[DFT (PBE)] KO₃Cl phase II in #160 (remark: doubtful: it includes the strain energy of another functional's geometry): formation energy = -0.73 eV per atom; vs observed: KO3Cl (P21/m): formation enthalpy = -391 kJ/mol (298 K)
[DFT-LDA] Zn₆CdMgO₈ in #8: formation energy = -1.82 eV per atom
[PBE+D3(BJ)] rhombohedral Sb₂Se₃: formation energy = -0.27 eV per atom; vs observed: Sb2Se3 (Pnma): formation enthalpy = -127.9 kJ/mol (powder, 298.15 K, direct-synthesis block calorimetry)
[DFT (PBEsol)] In₂Li₂RbCs₃Cl₁₂ in #160: formation energy = -1.71 eV per atom
[PBE+D3] Al₃Ga₂InSb₆ in #5 (remark: doubtful: it includes the strain energy of another functional's geometry): formation energy = -0.15 eV per atom
[PET-OMat-S (machine-learned potential)] Ir₅Ru in #12: formation energy = -0.02 eV per atom
[PET-MAD-S 1.6 (machine-learned potential)] GaAlNP in P3m1: formation energy = -0.50 eV per atom
[DFT (PBEsol)] BaGeO₃ in #19: formation energy = -2.39 eV per atom
[DFT (PBE)] TiHfN₂ in #123 (remark: doubtful: it includes the strain energy of another functional's geometry): formation energy = -1.62 eV per atom
[DFT (PBEsol)] In₅AlP₂As₃Sb in #1 (remark: doubtful: it includes the strain energy of another functional's geometry): formation energy = -0.20 eV per atom
[DFT-LDA] Ti3W3Al2C4 in P-3m1 (remark: doubtful: it includes the strain energy of another functional's geometry): formation energy = -0.42 eV per atom
[MS2] ZrHfN₂ in #156 (remark: doubtful: it includes the strain energy of another functional's geometry): formation energy = -1.87 eV per atom
[MACE-MPA-0+D3(BJ) (machine-learned potential)] ZnCd₃TeSSe₂ in #8: formation energy = -0.55 eV per atom
[DFT (PBE)] 1H-AlCaSi in #187 (remark: doubtful: it includes the strain energy of another functional's geometry): formation energy = -0.39 eV per atom
[DFT (PBE)] SnSiGeO₆ in #1: formation energy = -1.88 eV per atom
[MACE-MPA-0+D3(BJ) (machine-learned potential)] LaSi₂TaO₈ in #119: formation energy = -3.08 eV per atom
[MACE-MPA-0 (machine-learned potential)] BaSrZrRuO6 in Pmmm: formation energy = -2.63 eV per atom
[r2SCAN+D4] alpha-ThSi2-type SrSi₂ (remark: doubtful: it includes the strain energy of another functional's geometry): formation energy = -0.41 eV per atom; vs observed: formation enthalpy = -120.9 kJ/mol, or -0.4177 eV/atom (298 K, Knudsen effusion mass spectrometry and weight loss)
[rev-vdW-DF2] PtSnSe₄ in #10, nanosheet, 1-layer slab: formation energy = -0.28 eV per atom
[DFT (PBE)] GeSiCSn in #160 (remark: doubtful: it includes the strain energy of another functional's geometry): formation energy = 0.37 eV per atom
[r2SCAN+D3(BJ)] B2 CsBr (remark: doubtful: it includes the strain energy of another functional's geometry): formation energy = -2.20 eV per atom; vs observed: formation enthalpy = -405.8 kJ/mol (298.15 K, evaluated thermochemical data)
[TPSS] SnSiO₄ in #20 (remark: doubtful: it includes the strain energy of another functional's geometry): formation energy = -2.08 eV per atom
[DFT (PBEsol)] VTi₂HfO₈ in #3: formation energy = -3.06 eV per atom
[DFT (PBE)] Al₂NiRu in #123 (remark: doubtful: it includes the strain energy of another functional's geometry): formation energy = -0.68 eV per atom